First-principles data

Formula; Space group; experiment; Method; Remark; Atomic volume [A^3/atom]
red bronze KMo3O9; C2/m; volume = 13.59 Å³/atom (diffraction); DFT-PBE; -; 14.8
monoclinic BaNd2Ti3O10; P21/m; volume = 12.99 Å³/atom (diffraction); DFT-HSE06; it relaxed far from the starting structure; 13.1